We ran DFT (PBE) on Li₂PdH₄ (space group I4/mmm, no. 139) and found that its V/N is 9.6 Å^3/atom.
When holmium oxysulfide (Ho₂O₂S) (space group P3̄m1, no. 164) is calculated with DFT (PBEsol), the V/N is 15.9 Å^3/atom.
We ran DFT-LDA on Ta₄WCN₄ (space group P3m1, no. 156) and found that its V/N is 10.5 Å^3/atom.
When Co2Pt3Si10 (space group I4/mmm) (-1.2% biaxial strain in the (001) plane) is calculated with DFT (r2SCAN), the V/N is 14.3 Å^3/atom.
When Sr₂FeTaO₆ (space group P4/mmm, no. 123) is calculated with MACE-MPA-0 (machine-learned potential), the V/N is 13.1 Å^3/atom. Experimentally, Sr2FeTaO6 (P21/c) has a volume of 12.57 Å³/atom (diffraction).
When MgCdSe2 (space group Pmn21) is calculated with DFT (PBEsol), the V/N is 27.2 Å^3/atom.
We ran PET-OMat-S (machine-learned potential) on Hf₃ZrCN₃ (space group R3m, no. 160) (+0.5% axial strain in the [0001] direction) and found that its V/N is 12.0 Å^3/atom.
When Hf₃ZrO₈ (space group P1, no. 1) (P1 site ordering, fraction of unlike pairs = 50%) is calculated with MACE-MPA-0 (machine-learned potential), the V/N is 11.9 Å^3/atom.
When iridium (Ir) (space group Im3̄m, no. 229) is calculated with DFT-LDA, the V/N is 14.3 Å^3/atom. Experiment gives Ir (Fm-3m) a volume of 14.15 Å³/atom (diffraction).
We ran DFT-LDA on SnHf₂MoS₈ (space group P3m1, no. 156) and found that its V/N is 19.7 Å^3/atom.
When PdCu₅Sn₂ (space group Pm, no. 6) (+0.5% axial strain in the [100] direction) is calculated with DFT (PBEsol), the V/N is 14.2 Å^3/atom.
We ran DFT (PBE) on W6ZnSiSe6 (space group P-6) (at 6 GPa) and found that its V/N is 17.6 Å^3/atom.